First-principles data

- LiAlVF6 (space group P-31c), element: V: PBEsol+U+V (U and V by linear response) largest moment of an atom by PBEsol+U+V 2.31 μB
- SrTa2O6 (space group P-31m): DFT-r2SCAN density 6.98 g/cm³, energy above competing phases 36 meV/atom, cohesive energy 7.12 eV/atom
- FeMoCl6 (space group R3), element: Mo: PBEsol+U+V mean U by linear response 4.15 eV, mean V to the ligands by linear response 0.53 eV, d share of the valence-band top by PBEsol+U+V 33 %
- YFe4Co4Ni4 (space group I4/mmm), double counting: fixed, kelvin: 600: PBEsol+DMFT at 600 K with a fixed double counting, paramagnetic paramagnet's gap by DMFT 0.0 eV, paramagnet's largest lasting local moment along one axis by DMFT 2.3 μB, largest instantaneous local moment along one axis by DMFT 2.63 μB
- Co2As2O5 (space group C2): r²SCAN+U formation energy -1.29 eV per atom
- Na3AlH6 (space group Fm-3m): DFT-HSE06 formation energy -0.18 eV per atom [measured: Na3AlH6 (P21/c): formation enthalpy = -238 kJ/mol, or -0.247 eV per atom]
- monoclinic Ga2Se3: G0W0 from r²SCAN least direct gap by G0W0 from r2SCAN 2.48 eV, excess of the least direct gap over the band gap by G0W0 from r2SCAN 0.00 eV [measured: band gap = 1.98 eV (β, 300 K, electrical)]
- TiNbV (space group P4/nmm): DFT-r2SCAN net magnetic moment 0.00 μB per atom